Calculated properties

AuGaTe$_2$ (gold gallium telluride) [R$\bar{3}$m] / PET-OMat-S (machine-learned potential) / min. optical phonon freq. at Γ (imag. as negative): 41.80 1/cm
alpha-cristobalite SiO$_2$ / r²SCAN / min. optical phonon freq. at Γ (imag. as negative): 50.97 1/cm / direction-averaged optical dielectric constant: 2.200 / n$_∞$ (orientational average): 1.483 / extraordinary minus ordinary refractive index: -0.004 [measured: electronic permittivity = 2.202 (along c), refractive index = 1.484 (low-cristobalite, at 589 nm, 298 K, synthetic, mean index, white light, immersion), size of the birefringence = 0.003 (α-cristobalite, at 589 nm, approximate value)]
stannite Ag$_2$ZnSnS$_4$, +3.6% shear deformation between [110] and [001] / GGA-PBE / min. optical phonon freq. at Γ (imag. as negative): 44.34 1/cm
RuCo$_2$Cu intermetallic [C2/m] / SevenNet-0 (machine-learned potential) (remark: not the ground state) / min. optical phonon freq. at Γ (imag. as negative): 88.38 1/cm
ordered Si$_{0.5}$Ge$_{0.5}$ [R$\bar{3}$m] / MS2 / min. optical phonon freq. at Γ (imag. as negative): 86.85 1/cm
Ca$_2$ScSbO$_6$ [I4/m] / CHGNet 0.3.0+D3(BJ) (machine-learned potential) / min. optical phonon freq. at Γ (imag. as negative): -172.1 1/cm
Sn$_3$SeTe$_2$ [P$\bar{3}$m1] / GGA-PBEsol / min. optical phonon freq. at Γ (imag. as negative): 27.48 1/cm
NaCuHgTe2 [P-4m2] / GGA-PBEsol / min. optical phonon freq. at Γ (imag. as negative): 27.51 1/cm